Calculated properties

With AM05, we obtain for shandite-type Rh3Pb2Se2 a cell volume per atom of 19.3 A^3/atom.

Calculations on Ti4Co7Ge6 (#229) (at 6 GPa) with GGA-PBEsol yield a cell volume per atom of 12.3 A^3/atom.

As measured, CsCl (Pm-3m) has a volume of 34.84 Å³/atom (diffraction). With GGA-PBEsol, we obtain for α-caesium chloride a cell volume per atom of 33.5 A^3/atom.

With PET-MAD-S 1.6 (machine-learned potential), we obtain for La2ScAlO6 (#123) (at 2.5 GPa) a cell volume per atom of 11.8 A^3/atom.

With GGA-PBEsol, we obtain for YLuSi2O7 (#5) a cell volume per atom of 12.8 A^3/atom.

With GGA-PBE, we obtain for Mn6Ga2CN (#123) a cell volume per atom of 10.9 A^3/atom.

Calculations on FePtNi6 (Pmm2) with PET-OMat-S (machine-learned potential) yield a cell volume per atom of 11.6 A^3/atom.

With GGA-PBEsol, we obtain for Fe2Ga (Cmmm) (at 6 GPa) a cell volume per atom of 11.4 A^3/atom.